## InGaSeTe [Ima2], -2.4% biaxial strain in the (001) plane
PBEsol results
calculated E_gap: 0.00 eV

## columbite calcium metaniobate, (001) in-plane biaxial strain of +1.5%
PBE0@PBE results
remark: doubtful: the step to a band edge, which was taken from another method's bands, may not hold here
calculated E_gap: 6.51 eV

## 1T-HfS2 [P-3m1], +1.6% biaxial strain in the (0001) plane, other dimensions held
GW (G₀W₀@LDA) results
calculated E_gap: 2.03 eV
expt.: unstrained HfS2 (P-3m1): band gap = 1.9 eV

## ordered Mg0.5Zn0.5O [P-3m1], under uniaxial strain of +1.2% in the [11-20] direction
HSE06@PBE results
calculated E_gap: 3.73 eV
expt.: Mg0.5Zn0.5O (alloy, P63mc): band gap = 4.5 eV (film)